Calculated properties

| formula | symmetry | case | observed | method | result |
|---|---|---|---|---|---|
| KSi3As3 | Pbam | - | - | HSE06 | computed E_g 2.02 eV |
| ScZr2N | Cmmm | - | - | PBEsol | G-modulus 40 GPa; Young modulus 106 GPa |
| Y3GeSe2 | Immm | - | - | r2SCAN | ρ 5.59 g cm⁻³; E_hull (compound itself excluded from the hull) -8 meV atom⁻¹; cohesive energy 5.37 eV atom⁻¹; D(E_F) 0.27 per eV per atom |
| Ru3PdGa4 | Pmmm | (1 1 1) surface | - | r2SCAN | surface formation energy 1.92 J/m^2 |
| La3RuIn | Pm-3m | - | - | r2SCAN | volume 32.5 Å³/atom |
| BaTe2 | I4/mcm | - | - | r2SCAN | volume 39.5 Å³/atom |
| BaBi2W4O16 | C2/c | - | - | r2SCAN+rVV10 | ρ 7.98 g cm⁻³; E_hull (compound itself excluded from the hull) 24 meV atom⁻¹; cohesive energy 6.05 eV atom⁻¹ |
| Al2SiTe | I-42d | (211) surface | - | r2SCAN | surface formation energy 0.79 J/m^2 |
| CuGaSnS4 | I-4 | - | - | r2SCAN | G-modulus 26 GPa; Young modulus 65 GPa |
| SrCoF6 | R-3m | - | - | r2SCAN+U | maximum local magnetic moment 0.89 Bohr magnetons; magnetization 0.00 T; lowest energy among non-FM spin configurations, referenced to FM -1 meV per magnetic atom |
| GdCoC | P42/mmc | (102) surface | - | r2SCAN | surface formation energy 1.82 J/m^2 |
| CaHgZn2Te4 | I-42m | - | - | r2SCAN+rVV10 | K_0 41 GPa |
| ThB4 | P4/mbm | - | volume 10.83 Å³/atom (diffraction) | the RPA on the volume (on r2SCAN's orbitals) | RPA atomic volume 10.77 Å³/atom |
| HfCuSiAs | P4/nmm | (1 1 3) surface | - | r2SCAN | surface formation energy 1.50 J/m^2 |
| beta-NaFeO2-type MgSiN2 | - | (2 1 0) surface | - | r2SCAN+rVV10 | surface formation energy 2.44 J/m^2 |
| Sr2ZnN2 | I4/mmm | - | - | r2SCAN | magnetic moment per atom 0.00 Bohr magnetons per atom |